Computed values

Q: What does r2SCAN give for HgCdSTe in #160?
A: The cell volume per atom is 31 Å³ per atom.

Q: What does MACE-MPA-0 (machine-learned potential) give for Fe4TiSi3 in #123 (biaxial ε∥ = -2%, (001) plane)?
A: The cell volume per atom is 11 Å³ per atom.

Q: What does EAM (force field) give for TaTiW4 in #12 (-0.8% axial strain in the [010] direction)?
A: The cell volume per atom is 16 Å³ per atom.

Task: estimate the r2SCAN result for Mg4In3Sn in P4/mmm.
Answer: cell volume per atom 23 Å³ per atom

Q: What does r2SCAN give for PdPt7Sn in Imm2?
A: The cell volume per atom is 16 Å³ per atom.

Experimentally, unstrained Si (Fd-3m) has a volume of 20.02 Å³/atom (298 K, diffraction).
Q: What does MS0 give for open-framework elemental silicon (Si24) in #63 (-0.8% axial strain in the [001] direction)?
A: The cell volume per atom is 22 Å³ per atom.

Task: estimate the PBEsol result for CaRu2BGe2 in #123.
Answer: cell volume per atom 16 Å³ per atom

Q: What does MACE-MPA-0 (machine-learned potential) give for BaCaZnBi2 in Cmc21?
A: The cell volume per atom is 34 Å³ per atom.

Q: What does PET-OMat-S (machine-learned potential) give for In2B2Al3As7 in R3m (-1% biaxial strain in the (0001) plane)?
A: The cell volume per atom is 22 Å³ per atom.

Q: What does PET-OMat-S (machine-learned potential) give for Ga2Al3AsSb4 in Cm (+2% uniaxial strain along [010])?
A: The cell volume per atom is 29 Å³ per atom.

Task: estimate the WC result for Pd2CuSn4 in #166 (biaxial ε∥ = +1%, (11-20) plane).
Answer: cell volume per atom 21 Å³ per atom

Q: What does PBEsol give for InAlO3 in #161?
A: The cell volume per atom is 10 Å³ per atom.